Simulation summary

* Cs2AgBiCl6 double perovskite [Fm-3m], on the r2SCAN+rVV10 structure: G0W0@r2SCAN calculated least direct gap 4.70 eV
* marcasite FeS2 [Pnnm]: DFT-r2SCAN hole polaron mass 1.0 m_e
* CrTeSe [No. 11]: r2SCAN + spin-orbit coupling orbital moments (spins along [1 0 −0.07], Cr) 0.001 μB, orbital moments (spins along [1 0 −0.07], Te) 0.004 μB, orbital moments (spins along [1 0 −0.07], Se) 0.007 μB, orbital moments (spins along b, Cr) 0.007 μB, orbital moments (spins along b, Te) 0.008 μB, orbital moments (spins along b, Se) 0.007 μB
* melt-quenched amorphous InSbSe (atomic ratio In:Sb:Se = 15:5:80): DFT-r2SCAN static dielectric constant 13.869
* SnNi5Mn2 [No. 55]: r2SCAN + spin-orbit coupling magnetic anisotropy constant 0.16 MJ/m³, magnetic anisotropy energy 0.014 meV per magnetic atom, magnetic anisotropy field 0.32 T, magnetic hardness parameter 0.37, bound on the energy product 228 kJ/m³
* fcc iridium: PBE0 volume 14.0 Å³ per atom; vs measured: volume = 14.15 Å³/atom (diffraction)
* CaLa2MgIr [P4/mmm]: DFT-r2SCAN field gradient Vzz (La) -6.32 ×10²¹ V/m², field gradient's asymmetry (La) 0.50
* InAu2Sr3 [No. 123]: DFT-r2SCAN field gradient Vzz (Au) -1.59 ×10²¹ V/m², field gradient's asymmetry (Au) 0.00, quadrupole coupling size (Au) 21.0 MHz, highest NQR line (Au) 10.5 MHz
* PtPd2MgO6 [No. 65]: HSE06 + spin-orbit coupling undoped carriers of each sign (300 K) 3.3e+16 per cm³
* CuGa3P2Se2 [P-4m2], neutral Ga vacancy, site 2f at 0.5 0.5 0.26, Ga-rich: DFT-r2SCAN (remark: ends as Cu on Ga's site beside a vacancy of Cu) formation energy 1.24 eV
* GaZnMg2 [No. 123]: DFT-r2SCAN universal anisotropy index 12
* ordered Hg0.2Cd0.8O [No. 12]: DFT-r2SCAN field gradient Vzz (Hg) 4.31 ×10²¹ V/m², field gradient's asymmetry (Hg) 0.67, quadrupole coupling size (Hg) 40.3 MHz, highest NQR line (Hg) 21.6 MHz
* Y6AuSb2 [P-62m]: r2SCAN+rVV10 field gradient Vzz (Au) 15.4 ×10²¹ V/m², field gradient's asymmetry (Au) 0.00, quadrupole coupling size (Au) 203 MHz, highest NQR line (Au) 102 MHz
* bismuth orthoarsenate (BiAsO4) [No. 14], point defect W_As: r2SCAN with HSE06 band edges transition level above valence band (+1/-1) 3.13 eV, transition level below conduction band (+1/-1) 1.69 eV
* Ca5Si2Bi2 [No. 64]: r2SCAN+rVV10 calculated band gap with spin-orbit coupling 0.00 eV
* CrTiSi [No. 189]: r2SCAN + spin-orbit coupling orbital moments (spins along c, Cr) 0.000 μB, orbital moments (spins along a, Cr) -0.003 μB